Computed values

r2SCAN+SOC predicts that Mo2WNb (Immm) has a density of states within about 0.2 eV of the Fermi level of 0.423 states/eV per atom and a mean Fermi velocity of 7.620 10⁵ m/s.
r2SCAN predicts that iridium replacing copper (IrCu) (site 1 of 2) in kesterite copper zinc tin selenide (I-4) (substituted fraction x = 1/10) has a lattice constant a of 5.756 Å, a lattice constant c of 11.20 Å, a mean distance from the doped site to its 4 nearest neighbours of 2.405 Å and a change in volume per atom of 0.381 %.
Experiment gives Zn0.75Mg0.25S (alloy, P63mc) a band gap of 3.95 eV (film, 300 K, optical transmission). RS-DDH gives gallium replacing zinc (GaZn) (site 1 of 3) in Zn3MgS4 (Cm) (substituted fraction x = 1/12) a theoretical widest gap near the Fermi level of 2.254 eV and a theoretical gap between filled and empty levels of 0.000 eV.
r2SCAN predicts that Cu substituting for Ca in Ca4Al6O13 (I-43m) (1 in 8) has a substitution energy of 6.8 eV.